{"formula": "paraelectric LiTaO₃", "xc": "HSE06@PBE", "computed band gap [eV]": 5.17, "lab value": "LiTaO3 (near-stoichiometric ferroelectric LiTaO3, R3c): optical gap 4.7 eV (UV-visible-NIR absorption)"}
{"formula": "Li₄Mg₄AsP₃", "sg": "P4̄3m", "xc": "rev-vdW-DF2", "hole mass (harmonic mean over directions) [m_e]": 0.355}
{"formula": "β-GaTe", "xc": "PBEsol+D3(BJ)", "computed band gap [eV]": 0.00, "lab value": "GaTe (P63/mmc): smallest direct gap 1.45 eV (film, optical transmission)"}
{"formula": "Cd3Se2Te", "sg": "P3m1", "case": "(11-20) surface, 6.6 Å film", "xc": "DFT-PBEsol", "ionization energy [eV]": 5.48}
{"formula": "Sn₄S₃O", "case": "freestanding sheet", "xc": "DFT-PBEsol", "formation energy [eV/atom]": -0.57}
{"formula": "InPbTe2", "sg": "R-3m", "case": "Cl substituting for Te, 25% Cl", "xc": "DFT-PBE", "remark": "doubtful", "density of states within about 0.4 eV of the Fermi level [states/eV per atom]": 0.335}
{"formula": "B20-type MnGe(001) surface", "case": "9.4 Å film", "xc": "DFT-PBEsol", "remark": "doubtful", "density of states within about 0.2 eV of the Fermi level [states/eV per atom]": 0.731}
{"formula": "InGaS₂", "sg": "R3m", "case": "freestanding sheet, 1 layer", "xc": "DFT-PBEsol", "remark": "doubtful", "electron affinity [eV]": 4.27}
{"formula": "Ge₄H", "case": "freestanding sheet", "xc": "DFT-r2SCAN", "electron affinity [eV]": 4.10}
{"formula": "Hf₂TiC₃(101̄0) surface", "sg": "P3̄m1", "case": "5.5 Å film", "xc": "DFT-PBE", "remark": "doubtful: it includes the strain energy of another functional's geometry", "surface energy [J/m2]": 3.82}
{"formula": "RuIr₃O₈", "sg": "Cmmm", "case": "substitutional fluorine on the oxygen site (FO) (site 3 of 3), 6.25% F", "xc": "DFT-PBE", "density of states within about 0.4 eV of the Fermi level [states/eV per atom]": 0.493}
{"formula": "HfO2", "sg": "Pca21", "case": "(100) surface, 10.4 Å film", "xc": "DFT-PBE", "electron affinity [eV]": 2.83, "lab value": "HfO2 (phase not stated): electron affinity 2.7 eV"}
{"formula": "V₂Si₃C₅", "sg": "P3m1", "case": "neutral antisite carbon on the silicon sublattice (C_Si) (site 3 of 3), 40-atom cell, from the pure elements", "xc": "DFT-r2SCAN", "remark": "doubtful: it includes the strain energy of another functional's geometry", "formation energy [eV]": 4.34}
{"formula": "Sn4As3", "sg": "R-3m", "case": "(10-11) surface, 7.2 Å film", "xc": "DFT (LDA)", "density of states within about 0.2 eV of the Fermi level [states/eV per atom]": 0.299}
{"formula": "NaLuO₂(001) surface", "sg": "I4₁/amd", "case": "7.5 Å film", "xc": "PW91", "computed band gap [eV]": 2.72}
{"formula": "rock-salt NaCl", "sg": "Fm-3m", "case": "(001) surface, 11.2 Å film", "xc": "DFT-PBE", "electron affinity [eV]": 1.62, "lab value": "NaCl (rock salt, Fm-3m): electron affinity 0.5 eV (single crystal, from lowering of Na work function at Na colloids in NaCl, photoconductivity versus photoemission threshold)"}